Within r²SCAN+U, Reuss's bound at 300 K, spinel zinc chromite is found to have a Reuss bulk modulus at 300 K by r2SCAN+U of 192 GPa. Experiment gives it a bulk modulus of 183.1 GPa (spinel).

rhombohedral NiMgO2 [R-3m] was studied in r²SCAN+U, Reuss's bound at 300 K, where its Reuss bulk modulus at 300 K by r2SCAN+U equals 179 GPa.